DFT results

La4Au2Ag3 intermetallic [P-3m1, #164]; PET-OMAD-S (machine-learned potential); lowest q = 0 optical phonon frequency ν_opt (minus sign if imaginary): 38.26 cm^-1
ordered Zr0.5Ti0.5O2 [C2/m, #12], (001)-oriented surface, thickness t = 14.4 Å; HSE06; computed band-gap energy: 4.16 eV [experiment: bulk Zr0.5Ti0.5O2 (alloy, Pbcn): band gap = 3.65 eV (diffuse reflectance at room temperature)]
AuCu2 [P63/mmc], neutral Cu vacancy (6-fold site), 36-atom cell; r²SCAN; maximum host-atom displacement: 0.137 Å
titanium niobium carbide (Ti4NbC4) [I4/m, #87], boron replacing carbon, 1 of 16 replaced; HSE06 (remark: doubtful: it includes the strain energy of another functional's geometry); substitution energy: 1.13 eV
calcium iron nitride (Ca3FeN3) [Cmcm, #63], (010)-oriented surface, thickness t = 9.9 Å; r²SCAN; mean nearest-neighbor separation: 2.053 Å; slab thickness between the outermost nuclei: 8.120 Å; smallest interatomic separation: 1.802 Å
TaNb2W3 intermetallic [P4/mmm, #123], (110)-oriented surface, thickness t = 9.1 Å; HSE03; workfunction: 4.77 eV
In5GaN6 [R3]; r²SCAN; computed widest gap in the density of states around EF: 0.295 eV; computed energy of the lowest unoccupied state relative to the highest occupied state: 0.295 eV
Mo4SSe3Te4 [P1, #1], neutral selenium-on-tellurium antisite defect (site 1 of 4), simulation box of 24 atoms; r2SCAN+rVV10; average outward movement of the atoms coordinating the defect site: -0.041 Å; maximum host-atom displacement: 0.046 Å
Al4Si2SeS [I-4, #82]; PBEsol; formation energy per atom: -0.30 eV/atom
CsC2N5 [C2/c, #15], (001)-oriented surface, thickness t = 9.0 Å; r²SCAN; specific surface energy: 0.08 J m-2
SnLaBiPbO6 [R3, #146]; MACE-MPA-0+D3(BJ) (machine-learned potential); elastic stiffness coefficient c44: 34.60 GPa; Γ-point frequency of the computational cell's topmost phonon branch: 558.9 cm^-1; ν (Hill average): 0.360; longitudinal sound velocity vl (polycrystalline): 3.794 km/s; transverse acoustic velocity vT in polycrystalline form: 1.774 km/s; ΘD (elastic): 236.0 K
CuAl2AsSe2 [I-4m2, #119], (100)-oriented surface, thickness t = 9.9 Å; HSE12; ionization energy: 4.88 eV